Computed values

* Co3Ni3Sn4Te3S in Cm: r2SCAN (remark: doubtful: it relaxed to a cell whose proportions differ from the given one's by over 8%) formation enthalpy -0.04 eV per atom
* Ge3Si in Imm2, (010) surface, 6.5 Å film, hydrogen-capped: HSE06@PBE calculated direct band gap 1.535 eV
* GaAlInN3 in P3m1: PBEsol unit cell dimension a 3.046 angstrom, cell length c 7.530 angstrom, crystal density 6.961 g/cm3, nearest-neighbor distance averaged over all atoms 2.124 angstrom, minimum distance between any two atoms 2.076 angstrom
* α-SnSe in No. 62, two-dimensional structure, 1 monolayer: LDA (remark: doubtful) average electron effective mass 0.11 m_0
* NiSi2 in Fm-3m, (111) surface, 18.9 Å film: LDA (remark: doubtful: it includes the strain energy of another functional's geometry) surface energy per unit area 1.30 J/m2
* TiB in Pnma, (001) surface, 6.8 Å film: revPBE near-Fermi-level density of states (DOS, window half-width ≈ 0.2 eV) 0.777 states/eV per atom
* HfZrGe2O8 in I-4, neutral Ge vacancy (site 1 of 2), 24-atom cell, from the pure elements: r2SCAN+rVV10 defect formation energy 11.39 eV
* GaP, (110)-oriented surface, 7.8 Å slab: PBEsol+D3(BJ) electron affinity (EA) 4.10 eV [experimental value: electron affinity = 3.74 eV ((110) face, photoemission ionisation energy less the band gap)]
* monoclinic AlIn2P3 in No. 9, (010)-oriented surface, 12.2 Å slab: LDA ionisation energy 5.49 eV
* orthorhombic NiTiGe2 in No. 31, (100)-oriented surface, 7.7 Å slab: LDA (remark: doubtful: it includes the strain energy of another functional's geometry) surface energy per unit area 1.47 J/m2
* rhombohedral Zn4CdSe5 in No. 160, (11-20)-oriented surface, 8.2 Å slab: r2SCAN electron affinity (EA) 3.90 eV
* CdNiO2 in P3m1, (11-20) surface, 4.9 Å film: PBE workfunction 4.12 eV
* trigonal Cd3SeTe2 in No. 156, (11-20)-oriented surface, 6.9 Å slab: MACE-MPA-0 (machine-learned potential) surface energy per unit area 0.19 J/m2
* rock-salt BaTe in No. 225, antimony-on-tellurium substitution (SbTe), substitution level 1/16: PBEsol net spin magnetic moment per cell 1 μB, maximum atom-resolved spin moment 0.407 μB
* rhombohedral InScO3 in No. 148: RPBE (remark: doubtful: it includes the strain energy of another functional's geometry) formation enthalpy -2.35 eV per atom
* orthorhombic In4Au in No. 68, (110)-oriented surface, 11.4 Å slab: PBEsol (remark: doubtful: it includes the strain energy of another functional's geometry) surface energy per unit area 0.66 J/m2
* monoclinic WAsBr in No. 6, two-dimensional structure, 1 monolayer: PBE+D3(BJ) cleaving energy 0.83 J/m2
* NbNaO3, (10-11)-cut slab, about 9 Å thick, with sulfur in place of the outermost oxygen: PBE calculated band-gap energy 2.82 eV
* triclinic NbTaY2O7N in No. 1, two dopants in close proximity: r2SCAN (remark: doubtful: it includes the strain energy of another functional's geometry) pair association energy (negative favors association) -1.523 eV
* half-Heusler SnInLi: MACE-MPA-0 (machine-learned potential) volume per atom 25.8 Å3/atom [experimental value: volume = 24.80 Å³/atom (diffraction)]
* monoclinic HgZnTe2 in No. 8: r2SCAN (remark: doubtful) calculated band-gap energy 0.55 eV
* tetragonal CdMgGe2As4 in No. 82, neutral cadmium-site vacancy (VCd), 32-atom simulation cell, with respect to the elemental phases: PBEsol (remark: doubtful: it includes the strain energy of another functional's geometry) defect formation energy 2.46 eV
* monoclinic HfSiN2O in No. 9: LDA average electron effective mass 0.55 m_0
* PbI2, two-dimensional structure: HSEsol ionisation energy 6.91 eV
* hexagonal MoN in No. 194, (10-10)-oriented surface, 7.4 Å slab: r2SCAN workfunction 4.75 eV [experimental value: MoN (phase not stated): work function = 5.33 eV (capacitor top electrode material)]
* NbWMo2 in Cmmm, (010) surface, 4.5 Å film: PBE workfunction 4.66 eV
* β-Ge3N4 in No. 176, neutral nitrogen-site vacancy (VN) (site 2 of 2), calculated in a cell of 28 atoms: HSE06 calculated largest spacing between adjacent energy levels near the Fermi level 2.174 eV, calculated occupied-unoccupied gap 0.000 eV
* rhombohedral MoSTe in No. 160, two-dimensional structure, number of layers: 4: LDA cleaving energy 0.44 J/m2
* hexagonal BaSi2 in No. 191, arsenic-on-silicon substitution (AsSi), substitution level 1/24: PBE near-Fermi-level density of states (DOS, window half-width ≈ 0.4 eV) 0.523 states/eV per atom
* trigonal Si2GeSn in No. 156, (11-20)-oriented surface, H-terminated 8.2 Å slab: SevenNet-l3i5 (machine-learned potential) E_surf with the bulk solid and H2 molecules as reference states 0.330 J/m2
* MoSeTe in Pmn21, sheet, 1 layer: LDA (remark: doubtful: the gap is so narrow that the bands may be crossed or inverted) calculated band-gap energy 0.11 eV
* B1 PbTe: rev-vdW-DF2 GH 24.73 GPa, VRH-averaged elastic modulus E 61.46 GPa, elastic stiffness constant C11 109.4 GPa, elastic stiffness constant C12 5.05 GPa, elastic stiffness constant C44 14.22 GPa, VRH Poisson's ratio 0.243 [experimental value: shear modulus = 22.6 GPa, Young's modulus = 54.1 GPa (300 K, from measured sound speeds, ultrasonic pulse-echo), C11 = 104 GPa (ultrasound velocity), C12 = 7 GPa (single crystal, 300 K), C44 = 13.43 GPa (altaite, 298 K), Poisson's ratio = 0.27 (cubic, polycrystal, 293 K, isotropic average from single-crystal data)]